First-principles data

Crystal  Space group  Case  Functional  Average volume per atom [Å³ per atom]  lab value
tetragonal Cs₂SnF₃Br  I4mm, tetragonal  -  PBEsol  29.5  -
InHf2Ti  P4/mmm  -  r2SCAN+SOC  20.8  -
tetragonal YZn₂Ga₂  I4/mmm, tetragonal  under 3 GPa  r2SCAN+SOC  17.3  -
MgTe  P42/mnm  -  PET-MAD-S 1.6+D3(BJ) (machine-learned potential)  34.6  MgTe (P63mc): volume 33.00 Å³/atom (diffraction)
rhombohedral Na₃MnH₆  R3̄, rhombohedral  under biaxial strain of -2.4% in the (112̄0) plane  HSE06  10.4  -
trigonal Cd₂Pb₂SeTe₃  P3m1, trigonal  -  BEEF-vdW  41.2  -
monoclinic Lu₂BiSbO₈  C2, monoclinic  -  r2SCAN+rVV10  12.2  -
monoclinic As₂Se₃  C2/m, monoclinic  -3% axial strain in the [100] direction  HSE06+D3(BJ)  21.8  unstrained As2Se3 (C2/m): volume 23.13 Å³/atom (diffraction)
Mg2CdSe2Te  Cmc21  -1% uniaxial strain along [100]  PET-OMat-S (machine-learned potential)  29.9  -
rhombohedral CaY₂TiO₆  R3, rhombohedral  -  MS-PBEl  13.5  -
hexagonal Zn₂NI  P6₃/mmc, hexagonal  under 0.5 GPa  r²SCAN  16.5  -
monoclinic Sr₂SiF₈  C2/m, monoclinic  +1% axial strain in the [001] direction  PBEsol  14.1  -
rhombohedral AuIrTe₂  R3̄m, rhombohedral  -  LDA  26.8  -
triclinic CsBr₃  P1̄, triclinic  -  PBEsol  46.2  -
triclinic LiS₈  P1̄, triclinic  -  rVV10  21.5  -
LaBiAl2O6  R3  +1% biaxial strain in the (0001) plane  r²SCAN  11.1  -
PdNiGe  P4/nmm  +1.5% uniaxial strain along [110]  r2SCAN+rVV10  13.4  -
WGa2  R-3m  -  r2SCAN+SOC  16.5  -
tetragonal ordered Sn₀.₅Ge₀.₅O  P4mm, tetragonal  under biaxial strain of -4.5% in the (001) plane  r2SCAN+rVV10  14.3  -
tetragonal Cs₂TiI₂Br₄  I4/mmm, tetragonal  -  r2SCAN+D3(BJ)-ATM  37.0  -
Hf2VPt  P4/mmm  -  r2SCAN+SOC  17.6  -
tetragonal MgCeSn  I4/mmm, tetragonal  under biaxial strain of +3% in the (100) plane  r²SCAN  29.2  -
tetragonal Ca₃Li₂Al  P4/mmm, tetragonal  -  BEEF-vdW  29.1  -
tetragonal SrIn₂Se₄  I422, tetragonal  -  r2SCAN+D4  29.1  -
orthorhombic AuF₂  Cmce, orthorhombic  -  rVV10  15.7  -
tetragonal Hf₂WRu  P4/mmm, tetragonal  -  PBEsol  17.2  -
cubic V₆IrAu  Pm3̄, cubic  -  MACE-MPA-0 (machine-learned potential)  14.0  -
tetragonal NaLiTeO₄  I4̄, tetragonal  -  PET-OMAD-S (machine-learned potential)  16.7  -
orthorhombic CsCa₂TaO₅  Immm, orthorhombic  -  MACE-MPA-0 (machine-learned potential)  15.5  -
rhombohedral Pd₃Se₂  R32, rhombohedral  under 5 GPa  HSEsol  17.4  -
orthorhombic Sr₄Pd₄SbAs₃  Imm2, orthorhombic  -  optB88-vdW  25.2  -
cubic Ir₂Si  Fm3̄m, cubic  -  PBEsol  14.6  -